Simulation summary

r²SCAN gives Au1 In1 S3 in C2/c, monoclinic a mean atomic volume of 22.2 Å³/atom.
When KBr (Fm-3m) is measured, the volume is 35.94 Å³/atom (diffraction). PET-MAD-S 1.6 (machine-learned potential) predicts that CsCl-type KBr has a mean atomic volume of 31.6 Å³/atom.
When LiNbO2 (P63/mmc) at ambient pressure is measured, the volume is 9.66 Å³/atom (diffraction). PBE+SOC gives LiNbO2 in P63/mmc (at 3 GPa) a mean atomic volume of 9.5 Å³/atom.
Experimentally, unstrained V4 Zn5 (I4/mmm) has a volume of 14.22 Å³/atom (diffraction). GGA-PBEsol gives V4 Zn5 in I4/mmm, tetragonal (biaxially strained by -0.8% in the (001) plane) a mean atomic volume of 13.3 Å³/atom.
rev-vdW-DF2 predicts that C2 Si3 Sn1 in P3m1, trigonal has a mean atomic volume of 15.0 Å³/atom.
GGA-PBEsol gives Co7 Fe3 Mn2 in Fmmm, orthorhombic (remark: doubtful) a mean atomic volume of 10.4 Å³/atom.
LDA gives Sb4 Se1 Te5 in P1, triclinic a mean atomic volume of 30.4 Å³/atom.
SevenNet-0 (machine-learned potential) gives Co5 Nb2 Ni1 Ti2 in P4/mmm, tetragonal (ε_[110] = +1.5%, uniaxial) a mean atomic volume of 13.3 Å³/atom.
PBE+U gives Ba1 N2 O8 V1 in C2/m, monoclinic a mean atomic volume of 12.2 Å³/atom.
GGA-PBEsol gives Au1 Bi8 Pd1 in C222, orthorhombic a mean atomic volume of 28.3 Å³/atom.
LAK predicts that Al6 Cu1 Ir1 in P-6m2, hexagonal (pressure: 2.5 GPa) has a mean atomic volume of 15.1 Å³/atom.
PET-OMAD-S (machine-learned potential) gives TiGe in F-43m (at 4 GPa) a mean atomic volume of 22.7 Å³/atom.
PET-MAD-S 1.6 (machine-learned potential) gives Mg3 Pb5 S7 Se1 in R3m, rhombohedral (biaxially strained by +0.8% in the (0001) plane) a mean atomic volume of 23.8 Å³/atom.
GGA-PBEsol predicts that Nb2 O10 Zr3 in C2/m, monoclinic has a mean atomic volume of 10.5 Å³/atom.
r²SCAN gives TaNb3N4 in R-3m (at 4.5 GPa) a mean atomic volume of 10.6 Å³/atom.
GGA-PBEsol gives In2GaP2Bi in P3m1 (-0.5% biaxial strain in the (0001) plane) a mean atomic volume of 27.1 Å³/atom.